Computed values

| crystal | space group | method | energy of formation [eV/atom] | experiment |
|---|---|---|---|---|
| LaYSbS | R3m | r2SCAN | -1.86 | - |
| La3YSb4Te4 | Pm | r2SCAN+rVV10 | -1.44 | - |
| Cs4Mg3Br4Cl6 | #64 | r2SCAN | -2.13 | - |
| CsBr3 | #194 | HSE06+D3 | -1.02 | CsBr3 (Pnma): formation enthalpy = -432.6 kJ/mol (298.15 K, National Bureau of Standards evaluation of measurements) |
| La2BiO2 | I4/mmm | r2SCAN+rVV10 | -2.97 | - |
| CuMg2Se6 | #61 | r2SCAN+rVV10 | -0.69 | - |
| Cu2SiTe3 | Cc | r2SCAN | -0.11 | - |
| MgWO4 | #2 | r2SCAN | -2.59 | MgWO4 (P2/c): formation enthalpy = -366.3 kcal/mol, or -2.647 eV/atom (298 K) |
| BiScS3 | #62 | r2SCAN | -1.29 | - |
| Nb3V3O8 | #10 | r2SCAN+U | -2.46 | - |
| Cu2Mg2Hg3CdGa2Te10 | C2 | r2SCAN+rVV10 | -0.41 | - |
| Ti7N8 | #225 | r2SCAN | -1.83 | - |